DFT results

Crystal  Space group  Method  Remark  Formation energy [eV/atom]  measured
aragonite (CaCO₃)  -  DFT (LDA)  -  -2.58  formation enthalpy = -1207 kJ/mol (orthorhombic)
Cs₃Sb₂Br₉  P3̄m1  DFT-PBE  -  -1.21  -
delafossite CuGaO₂  -  PBE0  -  -1.44  -
KCN  Pmmn  DFT-HSE06  -  -0.29  KCN (Fm-3m): formation enthalpy = -113 kJ/mol (298 K)
CsVO₃  Pbcm  DFT-PBE  it relaxed far from the starting structure  -2.39  -
tetragonal ZrAl₃  -  BEEF-vdW, with its ensemble's spread  -  -0.49  formation enthalpy = -196 kJ/mol (Knudsen effusion)
Heusler Ni₂HfAl  -  rev-vdW-DF2  -  -0.65  formation enthalpy = -232.8 kJ/mol (high-temperature direct synthesis calorimetry)
Fe2VSn  Fm-3m  r2SCAN+rVV10, corrected for spin-orbit coupling  -  0.01  -
NdB4  P4/mbm  r2SCAN+rVV10  -  -0.65  formation enthalpy = -266 kJ/mol (give or take 0.016, at 298 K)
1T-PtS₂  -  r2SCAN+D4  -  -0.45  formation enthalpy = -108.8 kJ/mol
HoCoO₃  Pnma  revPBE  -  -2.13  -
LaAl  Cmcm  rVV10  -  -0.39  -